Computed values

Formula	Symmetry	measured	Method	Remark	Result
Mg3Cu2Zn9	Immm	-	r2SCAN	-	volume-normalized absorption cross section of a small nanosphere in water (400–700 nm) 9.5 μm²/μm³; volume-normalized absorption cross section of a small nanosphere in water (700–1350 nm) 1.7 μm²/μm³
CsBaAsS4	Pnma	volume 29.52 Å³/atom (220 K, diffraction)	r²SCAN+rVV10	-	atomic volume 29.4 A^3/atom
SrRh6GeSb3	P-6m2	-	r2SCAN	-	partial DOS of Sr 4d states at EF per eV and Sr atom 0.21; partial DOS of Rh 4d states at EF per eV and Rh atom 0.55; partial DOS of Ge 4s states at EF per eV and Ge atom 0.031; partial DOS of Ge 4p states at EF per eV and Ge atom 0.15; partial DOS of Sb 5s states at EF per eV and Sb atom 0.031; partial DOS of Sb 5p states at EF per eV and Sb atom 0.27
W3FeB3	Cmcm	-	r2SCAN	-	computed Eg 0.00 eV
MgHg4Te5	P3m1	-	HSE06	-	computed Eg 0.29 eV
Ag2NiFeF7	Imma	-	r²SCAN+U	-	Fe–F nearest-neighbor distance 1.92 Å; Ni–F nearest-neighbor distance 1.99 Å; Ag–F nearest-neighbor distance 2.28 Å
Y6AgSe4	Cmcm	-	r²SCAN+rVV10	-	formation energy per atom -1.56 eV atom⁻¹
ScCo5Ga7	Imm2	-	r2SCAN	-	atomic volume 13.6 A^3/atom
CoPt3	Pmmm	-	r2SCAN	-	absorptive part of the interband relative permittivity at 3 eV 12; absorptive part of the interband relative permittivity at 5 eV 5.3
KCa2Ta3O10	P4/mmm	-	r2SCAN	-	ΔE(VB1–VB2) 0.00 eV
moskvinite KNa2YSi6O15	-	-	r2SCAN	-	electron effective mass along the b axis 0.51 m₀; electron mass parallel to the c-axis 0.51 m₀; effective electron mass in the a direction 0.52 m₀
YCu3Ga2	Cmmm	-	r2SCAN	-	absorptive part of the interband relative permittivity at 3 eV 11; absorptive part of the interband relative permittivity at 5 eV 8.4
Ag2PdGeSe4	I-4	-	r²SCAN+rVV10	elastically unstable	single-crystal elastic constant C16 -5.4 GPa
Y2MoO3(SeO3)3	P-1	-	HSE06	-	computed minimum direct band gap 4.25 eV; computed Eg (with SOC) 4.17 eV
cubic pyrochlore Ca2Ta2O7	-	-	r2SCAN	-	occupation n_5d per Ta atom 2.3; Ta 5d-band center vs. VBM (occupied states) -5.18 eV; occupation n_2p per O atom 5.0; O 2p-band center vs. VBM (occupied states) -3.32 eV
La6Ni6P17	I-43m	-	r2SCAN	-	B0 106 GPa
La4Te2SeS	P2/m	-	r²SCAN+rVV10	-	La–S nearest-neighbor distance 2.93 Å; La–Se nearest-neighbor distance 3.01 Å; La–Te nearest-neighbor distance 3.23 Å
MgHfPd6	P4/mmm	-	r2SCAN	-	absolute value of the nuclear quadrupole coupling constant of hafnium 119 MHz; highest ν_NQR(Hf) 25.5 MHz
GdCr4Al8	I4/mmm	-	r2SCAN	-	magnetization M 0.00 Bohr magnetons per atom
LiTlBr4	I-4	-	r²SCAN+rVV10 shifted to the HSE06 gap	-	direct optical absorption onset E_onset at 1 μm⁻¹ 2.84 eV; computed absorption onset energy minus bandgap 0.01 eV; direct optical absorption onset E_onset at 10 μm⁻¹ 3.23 eV; α_direct at λ = 589 nm 0.00 per μm; theoretical maximum power conversion efficiency of a 0.5 μm thick solar cell from direct absorption 6.5 %
BaSr2InN	P4/mmm	-	r²SCAN+rVV10	-	electric field gradient Vzz at N 0.60 ×10²¹ V/m²; asymmetry parameter η of the N EFG tensor 0.03; absolute value of the nuclear quadrupole coupling constant of nitrogen 0.294 MHz; highest ν_NQR(N) 0.223 MHz
Mg5AgIn	P4/mmm	-	r2SCAN	-	mean Mg Bader volume 11.8 Å³; mean Ag Bader volume 47.4 Å³; mean In Bader volume 50.9 Å³
Ag6TeS2	C2/m	-	r²SCAN+rVV10	-	intensity reflection coefficient at 450 nm 30 %; intensity reflection coefficient at 550 nm 33 %; intensity reflection coefficient at 633 nm 36 %; intensity reflection coefficient at 650 nm 37 %
SrNi2GeAs	I4mm	-	r2SCAN	-	occupation n_3d per Ni atom 8.9; barycentre of the filled part of the Ni 3d band referenced to the Fermi energy -2.02 eV; occupation n_4s per Ge atom 1.6; barycentre of the filled part of the Ge 4s band referenced to the Fermi energy -9.01 eV; occupation n_4p per Ge atom 3.3; barycentre of the filled part of the Ge 4p band referenced to the Fermi energy -3.22 eV
CrMnB4	Immm	-	r2SCAN	-	(ρλ)_max (worst transport axis) 16.4 ×10⁻¹⁶ Ω m²
Cu4O(SeO3)3	P-1	-	r²SCAN+U	-	magnetization M 0.00 Bohr magnetons per atom
Zr2FeAu	P4/mmm	-	r2SCAN	-	largest local spin moment inside an integration sphere 2.12 μ_B
Cs2TlSbCl6	Fm-3m	-	HSE06	-	computed Eg 1.85 eV
Cs2MgZn2S4	C2/m	-	r²SCAN+rVV10	-	conduction-band effective mass 0.53 m₀
RbBiNiBr6	P312	-	r²SCAN+U+rVV10	-	μ_0M_s 0.074 T
CaLaPtAg	Amm2	-	r2SCAN	-	absolute value of the nuclear quadrupole coupling constant of lanthanum 22.0 MHz; highest ν_NQR(La) 4.62 MHz; electric field gradient Vzz at Ag 4.41 ×10²¹ V/m²; asymmetry parameter η of the Ag EFG tensor 0.81
W13Mo3	Amm2	-	r2SCAN	-	atomic volume 15.9 A^3/atom